Simulation summary

Fe5GaP (P4/mmm)
functional: DFT (PBEsol)
lattice constant a: 3.626 Å
lattice constant c: 6.213 Å

tetragonal Ga1 Os2 W1 (P4/mmm, #123)
functional: DFT (PBEsol)
lattice constant a: 2.968 Å
lattice constant c: 6.452 Å
density: 18.53 g/cm³
mean distance to the nearest neighbour: 2.624 Å
mean distance from Ga to its 8 nearest neighbours: 2.602 Å

rhombohedral Al4 Ir1 Ni2 Ru1 (R3̄m, #166), Cu atom occupying an Ir lattice site, 1 in 4
functional: r2SCAN meta-GGA
lattice constant a: 4.140 Å
lattice constant c: 20.33 Å
mean distance from the doped site to its 8 nearest neighbours: 2.524 Å
change in volume per atom: -0.442 %

tetragonal Al1 Be1 Ga1 Se4 (I4̄, #82), In atom occupying an Al lattice site, 1 in 8
functional: r2SCAN meta-GGA
lattice constant a: 5.450 Å
lattice constant c: 10.71 Å
mean distance from the doped site to its 4 nearest neighbours: 2.580 Å
change in volume per atom: 0.958 %

tetragonal Ge1 O8 Zr3 (I4̄2m, #121), Mo atom occupying a Ge lattice site, 1 in 4
functional: r2SCAN meta-GGA
lattice constant a: 5.032 Å
lattice constant c: 10.47 Å
mean distance from the doped site to its 4 nearest neighbours: 1.930 Å
change in volume per atom: 0.503 %

hexagonal Br3 Fr1 Mn1 (P6₃/mmc, #194), S atom occupying a Br lattice site, 1 in 18
functional: r2SCAN meta-GGA
remark: not the ground state
lattice constant a: 7.748 Å
lattice constant c: 6.511 Å
mean distance from the doped site to its 2 nearest neighbours: 2.325 Å
change in volume per atom: -1.336 %

BaSi2 (P4332), Zr substituting for Ba, 1 in 8
functional: r2SCAN meta-GGA
lattice constant a: 6.648 Å
mean distance from the doped site to its 8 nearest neighbours: 3.114 Å
change in volume per atom: -3.922 %

Cr3Si (Pm-3n), Fe substituting for Si, 25% Fe
functional: r2SCAN meta-GGA
lattice constant a: 4.489 Å
mean distance from the doped site to its 12 nearest neighbours: 2.517 Å
change in volume per atom: 0.598 %

tetragonal Co1 Fe3 (P4/nmm, #129)
functional: r2SCAN meta-GGA
lattice constant a: 2.833 Å
lattice constant c: 11.49 Å
density: 8.153 g/cm³
mean distance to the nearest neighbour: 2.449 Å
shortest distance between two atoms: 2.441 Å

hexagonal Mo3 N4 Ru1 (P6̄m2, #187)
functional: DFT (PBEsol)
lattice constant a: 2.837 Å
lattice constant c: 22.43 Å

hexagonal GaP
functional: r2SCAN meta-GGA
lattice constant a: 3.840 Å
lattice constant c: 6.335 Å
density: 4.134 g/cm³
mean distance to the nearest neighbour: 2.357 Å
shortest distance between two atoms: 2.357 Å
expt.: GaP (F-43m): density 4.13 g/cm³ (theoretical density); GaP (P63mc): a = 3.839, c = 6.34 Å (nanostructure, powder X-ray diffraction)

tetragonal Ge2 Ru2 Sc1 (I4/mmm, #139), Ga atom occupying a Ge lattice site, 10% Ga
functional: r2SCAN meta-GGA
lattice constant a: 4.202 Å
lattice constant c: 9.546 Å
mean distance from the doped site to its 5 nearest neighbours: 2.435 Å
change in volume per atom: 0.164 %

G-phase Ti₆Co₇Al₁₆, Cu atom occupying a Co lattice site (site 1 of 2), 1 in 7
functional: DFT (PBEsol)
lattice constant a: 11.70 Å
mean distance from the doped site to its 8 nearest neighbours: 2.459 Å
change in volume per atom: 1.081 %

orthorhombic Co5 Ge3 (Cmmm, #65)
functional: DFT (PBEsol)
lattice constant a: 6.469 Å
lattice constant b: 7.505 Å
lattice constant c: 3.687 Å

orthorhombic C1 Sc4 Se3 (Cmmm, #65)
functional: r2SCAN meta-GGA
lattice constant a: 7.587 Å
lattice constant b: 10.62 Å
lattice constant c: 3.665 Å

monoclinic Al1 As2 In3 P2 (C2, #5)
functional: r2SCAN meta-GGA
lattice constant a: 13.14 Å
lattice constant b: 5.896 Å
lattice constant c: 5.895 Å